SnGeF2I2 (R-3m) was studied in rev-vdW-DF2, where its formation energy per atom equals -1.27 eV/atom.
CuPt-ordered InGaAs2 (R3m) was studied in GGA-PBE, where its formation energy per atom equals -0.27 eV/atom.
AgAlO2 (P4/mmm) was studied in PBE+D3(BJ), where its formation energy per atom equals -1.39 eV/atom.
ScInN2 (Amm2) was studied in SCAN (remark: doubtful: it includes the strain energy of another functional's geometry), where its formation energy per atom equals -1.02 eV/atom.
Within GGA-PBEsol, Cd2MnO4 (Fmmm) is found to have a formation energy per atom of -1.24 eV/atom.
GaAl2P2As (Imm2) was studied in LDA, where its formation energy per atom equals -0.50 eV/atom.
Within GGA-PBEsol, SnSiO4 (P21) is found to have a formation energy per atom of -2.07 eV/atom.
Within MACE-MPA-0 (machine-learned potential), Ti2MnFe (P4/mmm) is found to have a formation energy per atom of -0.36 eV/atom.
Within r²SCAN, W3MoO12 (Pmm2) is found to have a formation energy per atom of -2.24 eV/atom.
Within r²SCAN, CuF (I4/mmm) is found to have a formation energy per atom of -1.04 eV/atom.
Within r²SCAN, CuInW2O8 (P2) (remark: doubtful: it includes the strain energy of another functional's geometry) is found to have a formation energy per atom of -1.98 eV/atom.
SnGe3Se4 (C2/m) was studied in r²SCAN, where its formation energy per atom equals -0.20 eV/atom.
Within GGA-PBE, TaCrC2 (R-3m) (remark: doubtful: it includes the strain energy of another functional's geometry) is found to have a formation energy per atom of -0.24 eV/atom.
Within PET-OMAD-S (machine-learned potential), BaSrBi2Sb2 (Cm) is found to have a formation energy per atom of -0.58 eV/atom.
Pb2SnS2Te (Immm) was studied in LDA, where its formation energy per atom equals -0.45 eV/atom.
KNbO3 (R-3) was studied in GGA-PBEsol, where its formation energy per atom equals -2.60 eV/atom. As measured, KNbO3 (orthorhombic perovskite, Amm2) has a formation enthalpy of -1336 kJ/mol (powder, 298 K, oxide melt solution calorimetry with thermochemical cycle).
Within PBE+U, Ca2CdMn2O7 (Cmcm) is found to have a formation energy per atom of -2.27 eV/atom.
rutile TiO2 (P42/mnm) was studied in RPBE (remark: doubtful: it includes the strain energy of another functional's geometry), where its formation energy per atom equals -2.79 eV/atom. Experimentally, it has a formation enthalpy of -945 kJ/mol (rutile, 298 K).
Sr2HfNbO6 (P4/mmm) was studied in GGA-PBE (remark: doubtful: it includes the strain energy of another functional's geometry), where its formation energy per atom equals -3.15 eV/atom.
Within GGA-PBEsol, gamma-Si3N4 (Fd-3m) is found to have a formation energy per atom of -1.18 eV/atom. Experimentally, it has a formation enthalpy of -1.149 eV/atom (powder, oxide melt drop solution calorimetry).
Within PET-OMat-S (machine-learned potential), MoCrTe6 (Fm-3m) is found to have a formation energy per atom of 0.44 eV/atom.
Sc2Ge2Te5 (P-3m1) was studied in GGA-PBE (remark: doubtful: it includes the strain energy of another functional's geometry), where its formation energy per atom equals -0.68 eV/atom.
LaScNb2O8 (C2) was studied in GGA-PBE (remark: doubtful: it includes the strain energy of another functional's geometry), where its formation energy per atom equals -3.00 eV/atom.
AgBiTa4O12 (P-1) was studied in GGA-PBE, where its formation energy per atom equals -2.32 eV/atom.
MnNiBi2 (P-3m1) was studied in SevenNet-l3i5 (machine-learned potential), where its formation energy per atom equals 0.07 eV/atom.
Within r²SCAN, Mg2SnSiO6 (R3) is found to have a formation energy per atom of -2.60 eV/atom.
Within r²SCAN+rVV10, WSTe (R3m) is found to have a formation energy per atom of -0.45 eV/atom.
AlGaAs2 (F-43m) was studied in PBE+D3(BJ) (remark: doubtful: it includes the strain energy of another functional's geometry), where its formation energy per atom equals -0.35 eV/atom.
Within SevenNet-l3i5 (machine-learned potential), NaSbP2 (Fd-3m) is found to have a formation energy per atom of 0.88 eV/atom.
Within GGA-PBE, BaCaW2S6 (P4/mmm) is found to have a formation energy per atom of -1.01 eV/atom.
Hg6TeS2Se3 (C2) was studied in GGA-PBE, where its formation energy per atom equals -0.21 eV/atom.
Ta2NbWO8 (P-1) was studied in GGA-PBE (remark: doubtful: it includes the strain energy of another functional's geometry), where its formation energy per atom equals -2.36 eV/atom.